| crystal | symmetry | system | lab value | method | calculated band gap [eV] |
|---|---|---|---|---|---|
| La2O3 | P6/mmm | - | La2O3 (P-3m1): band gap = 6.0 eV | GW (G0W0 from PBEsol) | 2.74 |
| PdNiSi2 | Pmc21 | -0.8% uniaxial strain along [100] | - | DFT (PBEsol) | 0.00 |
| ZrSSe | - | freestanding sheet, same cell size and shape as PtSSe | - | DFT (PBE) | 0.37 |
| HfS2 | Pca2_1 | - | HfS2 (1T layered, P-3m1): band gap = 2.0 eV | r²SCAN+rVV10+SOC | 1.42 |